Calculated properties

monoclinic Li2MnFeO4 (P2, monoclinic), under uniaxial strain of -0.75% in the [010] direction
functional: PET-OMat-S (machine-learned potential)
strain energy: 0.255 meV per atom
uniaxial tensile stress (negative in compression): -1.123 GPa

In2PSb (R-3m)
functional: WC+SOC
remark: doubtful
⟨v_F⟩: 9.696 10⁵ m/s

cubic ordered Zn0.25Cd0.75Se (P-43m, cubic)
functional: r2SCAN
shear modulus (VRH average): 18.29 GPa
VRH Young's modulus: 49.40 GPa
c11: 69.36 GPa
c12: 47.86 GPa
c44: 26.11 GPa

rhombohedral CdMg6Se3Te4 (R3m, rhombohedral)
functional: r2SCAN
crystallographic density D_x: 3.900 g/cm³
mean NN distance: 2.673 Å
lattice constant a: 4.420 Å
unit cell dimension c: 75.92 Å
mean Mg-site bond distance (CN = 4): 2.697 Å

hexagonal W2MoN3 (P-6m2, hexagonal)
functional: MACE-MPA-0 (machine-learned potential)
c44: 189.7 GPa

orthorhombic Ta2ZnPb (Pmmm, orthorhombic)
functional: SCAN
DOS near E_F (about ±0.2 eV): 0.517 states/eV per atom

monoclinic Cd4Hg4S7Se (Pm, monoclinic)
functional: Stillinger-Weber (force field)
lowest q = 0 optical phonon frequency ν_opt (minus sign if imaginary): 45.04 cm-1

InGaO3 (R32), +2.4% biaxial strain in the (0001) plane
functional: HSE06@PBE
computed band-gap energy: 2.5 eV
experiment: unstrained InGaO3 (β-Ga2O3 type, C2/m): band gap 3.3 eV (approximate)

cubic CsRbCuInCl6 (F-43m, cubic)
functional: PBEsol
formation energy: -1.4 eV atom⁻¹

PbB2SnO6 (R-3)
functional: PBE
V/N: 13 Å³ per atom

orthorhombic PtPd3Ni2Si3 (Amm2, orthorhombic), under uniaxial strain of +1% in the [100] direction
functional: PET-OMat-S (machine-learned potential)
strain energy: 0.255 meV per atom
uniaxial tensile stress (negative in compression): 0.646 GPa

rhombohedral Li2TaNbSe6 (R3, rhombohedral)
functional: SevenNet-0 (machine-learned potential)
shear modulus (VRH average): 6.42 GPa
VRH Young's modulus: 18.13 GPa
c11: 57.11 GPa
c12: 17.98 GPa
c13: 23.45 GPa
c33: 61.59 GPa

tetragonal perovskite lead titanate, under uniaxial strain of -0.75% in the [110] direction
functional: PBE
V/N: 14 Å³ per atom
experiment: unstrained PbTiO3 (P4mm): volume 12.67 Å³/atom (158 K, diffraction)

orthorhombic ordered In0.5Al0.5N (Pna2_1, orthorhombic)
functional: PBE
E − E(R3m): -114.5 meV per atom

rhombohedral PbSnPSb (R3m, rhombohedral)
functional: LDA
V/N: 31 Å³ per atom

hexagonal-diamond germanium
functional: Tersoff (force field)
V/N: 23 Å³ per atom
experiment: Ge (Fd-3m): volume 22.63 Å³/atom (298 K, diffraction)

MnSb2F12, freestanding sheet, -0.75% in-plane uniaxial strain perpendicular to the shortest lattice vector
functional: r2SCAN
lattice constant a: 5.123 Å
b: 5.513 Å
mean NN distance: 1.910 Å
thickness d from the bottommost to the topmost atom: 7.410 Å
smallest first-neighbour distance of manganese: 2.109 Å
distance from manganese to the furthest atom in its first coordination sphere: 2.114 Å

epsilon-iron monosilicide (P2_13, cubic), at a pressure of 8 GPa
functional: r2SCAN
V/N: 10 Å³ per atom

hexagonal ordered Si0.5Ge0.5 (P6_3mc, hexagonal), with the lattice vectors of SiSn
functional: PBE
remark: doubtful
shear modulus (VRH average): 35.89 GPa
VRH Young's modulus: 63.87 GPa
c11: 69.27 GPa
c12: -6.54 GPa
c13: -10.56 GPa
c33: 73.75 GPa

orthorhombic Cs2ZnS2 (Ibam, orthorhombic), (001) biaxial strain, ε_∥ = +4.5%, ε_⊥ = 0
functional: PBE
strain energy: 14.33 meV per atom
average of the two in-plane principal stresses (tension taken as positive): 1.252 GPa

monoclinic ordered In0.75Al0.25Sb (Cm, monoclinic), Cm ordering, 42% unlike pairs
functional: PET-OMAD-S (machine-learned potential)
V/N: 33 Å³ per atom

Ge6TeSe5 (Cm), -1.2% uniaxial strain along [001]
functional: PBEsol
V/N: 22 Å³ per atom

delafossite copper indium oxide (R-3m, rhombohedral), (11-20)-plane biaxial strain: -1.6%
functional: SevenNet-l3i5 (machine-learned potential)
strain energy: 5.581 meV per atom
average of the two in-plane principal stresses (tension taken as positive): -3.973 GPa

trigonal ordered SnS0.5Se1.5 (P-3m1, trigonal), at a pressure of 1.5 GPa
functional: LDA
conduction-band effective mass: 0.27 m_0